Within PBE+D3(BJ), trigonal Sn2PtS4Se2 (space group P3m1) is found to have a cell parameter a of 3.697 Å and a c-axis lattice parameter of 16.53 Å.
Within r²SCAN+rVV10, ZrNiAl-type YPdAl is found to have a ΔE_f of -0.9 eV/atom.
Within GGA-PBE, the (110) half-Heusler YAuPb surface (slab thickness = 7.1 Å) is found to have an electronic DOS in a window of about ±0.2 eV centered on the Fermi energy of 0.942 states/eV per atom.
LaOI (space group P4/nmm) was studied in HSE, where its calculated electronic band gap equals 4.6 eV. As measured, it has an optical gap of 4.82 eV (powder, diffuse reflectance edge).
Within LDA (VWN), a free-standing 2D crystal of 1T-platinum diselenide (space group P-3m1) (3-layer slab) (remark: doubtful) is found to have an electronic DOS in a window of about ±0.2 eV centered on the Fermi energy of 0.175 states/eV per atom.
Within revPBE, orthorhombic rhodium ditelluride (RhTe2) (space group Pnnm) is found to have an electronic DOS in a window of about ±0.2 eV centered on the Fermi energy of 0.728 states/eV per atom.
Within rev-vdW-DF2, a neutral W vacancy in NbWSe2Te2 (space group P-6m2) (24-atom cell) is found to have a mean radial shift ⟨Δr⟩ of the defect's first neighbours (negative if inward) of -0.083 Å and a maximum host-atom displacement of 0.123 Å.
A neutral O interstitial in MgZnO2 (space group P3m1) (36-atom cell, from the pure elements) was studied in GGA-PBEsol, where its defect formation energy equals 1.4 eV.
Within LDA, neutral V_Hf in hafnium indium carbide MAX phase (32-atom host supercell, chemical potentials taken from the elemental phases) (remark: doubtful: it includes the strain energy of another functional's geometry) is found to have a defect formation energy of 5.6 eV.
monoclinic W3MoSe3Te5 (space group Pm) was studied in r²SCAN+rVV10, where its electronic DOS in a window of about ±0.4 eV centered on the Fermi energy equals 0.220 states/eV per atom.
tetragonal CdHgTe2 (space group P-4m2) was studied in Stillinger-Weber (force field), where its V/N equals 34 Å^3/atom.
Within GGA-PBEsol, the (010) orthorhombic RhPtO4 surface (space group Cmmm) (slab thickness = 9.6 Å) is found to have a mean distance to the closest neighbouring atom of 1.956 Å, a film thickness t from the outermost nuclear positions of 8.849 Å and a shortest nearest-neighbor distance of 1.903 Å.
Within GGA-PBE, neutral V_Au (site 1 of 4) in rhombohedral Au3Ag (space group R-3m) (gold-rich, 32 atoms/cell) (remark: doubtful: it includes the strain energy of another functional's geometry) is found to have a defect formation energy of 0.4 eV.
Within SCAN, Ga substituting for Ge in A15 Mo3Ge (space group Pm-3n) (25% Ga) is found to have an electronic DOS in a window of about ±0.4 eV centered on the Fermi energy of 0.479 states/eV per atom.
Within GGA-PBEsol, neutral V_O (site 1 of 4) in monoclinic NaCaHSiO4 (space group P2_1) (cell size N_atoms = 32) is found to have a calculated largest spacing between adjacent energy levels near the Fermi level of 3.078 eV and a calculated highest occupied to lowest unoccupied eigenvalue gap of 3.078 eV.
Within GGA-PBEsol, a (111) slab of cubic diamond (carbon) (4.1 Å thick hydrogen-passivated film) is found to have an excess energy per unit surface area vs. the bulk and free H2 molecules of -0.912 J m⁻².
tetragonal Ga5P4As (space group I-4) was studied in revPBE, where its calculated electronic band gap equals 1.4 eV. When Ga5P4As (alloy, F-43m) is measured, the band gap is 2.2 eV (300 K).
Within GGA-PBEsol, Ag substituting for Zn in Mg3ZnO4 (space group Cmmm) (1 in 4) is found to have a total spin moment m_s of the cell of 0.998 Bohr magnetons and a maximum spin magnetic moment on a single atom of 0.412 Bohr magnetons.
the (001) B19 MoIr surface (space group Pmma) (slab thickness = 9.7 Å) was studied in r²SCAN (remark: doubtful: it includes the strain energy of another functional's geometry), where its surface energy per unit area equals 2.6 J m⁻².
Within AM05, the (100) surface of HfO2 (space group P42/nmc) (7.1 Å film) is found to have an E_vac − E_CBM of 1.9 eV. In the lab, HfO2 (phase not stated) shows an electron affinity of 2.5 eV.
Within HSE, orthorhombic Cd2TeSe (space group Pmc2_1) (remark: doubtful: it includes the strain energy of another functional's geometry) is found to have a mixing enthalpy with respect to P63mc CdTe and P63mc CdSe of 9.954 meV atom⁻¹.
Within GGA-PBEsol, the (100) surface of TiNbO4 (space group I-4m2) (7.8 Å film) is found to have a mean distance to the closest neighbouring atom of 1.878 Å, a film thickness t from the outermost nuclear positions of 6.207 Å and a shortest nearest-neighbor distance of 1.782 Å.
The (100) surface of LaSi2TaO8 (space group I-4m2) (3.4 Å film) was studied in GGA-PBEsol, where its E_vac − E_CBM equals 4.9 eV.
Within HSE06@PBE, fergusonite YNbO4 (space group C2/c) is found to have a calculated largest spacing between adjacent energy levels near the Fermi level of 5.569 eV and a calculated highest occupied to lowest unoccupied eigenvalue gap of 5.569 eV. Experiment gives it a band gap of 4.4 eV (transmittance).
Within GGA-PBE, the (010) orthorhombic V2HfTa2C5 surface (space group Imm2) (slab thickness = 8.8 Å) is found to have a surface energy per unit area of 1.3 J m⁻².
Within LDA (VWN), monoclinic SnPtS4 (space group P2/m) is found to have a CBM effective mass of 0.45 m₀.
rhombohedral Ca3P2O8 (space group R-3m) was studied in GGA-PBEsol, where its cell parameter a equals 5.236 Å, its c-axis lattice parameter equals 18.58 Å, its ρ equals 3.502 g/cm³, its mean distance to the closest neighbouring atom equals 1.717 Å and its mean separation ⟨d⟩ between calcium and its 6 closest neighbors equals 2.474 Å. As measured, it has a = 5.249, c = 18.674 Å (γ (tuite structure), synthetic) and a density of 3.47 g/cm³ (tuite).
Within PET-OMat-S (machine-learned potential), neutral v_Ta in rhombohedral Ta2V3Mn (space group R-3m) (24-atom host supercell, chemical potentials taken from the elemental phases) is found to have a defect formation energy of 4.8 eV.
Ga2AlAs3 (space group P1) was studied in GGA-PBE, where its calculated largest spacing between adjacent energy levels near the Fermi level equals 0.656 eV and its calculated highest occupied to lowest unoccupied eigenvalue gap equals 0.656 eV.
Within GGA-PBE, the (010) orthorhombic FeNiB2 surface (space group Pmn2_1) (slab thickness = 10.4 Å) (remark: doubtful) is found to have a surface energy per unit area of 2.4 J m⁻².
Within r²SCAN, the (110) sphalerite-type cadmium selenide surface (slab thickness = 6.5 Å) is found to have a mean distance to the closest neighbouring atom of 2.608 Å, a film thickness t from the outermost nuclear positions of 4.660 Å and a shortest nearest-neighbor distance of 2.589 Å.
Within GGA-PBEsol, the (110) chalcopyrite zinc silicon arsenide surface (slab thickness = 5.9 Å) is found to have an ionisation energy of 5.2 eV.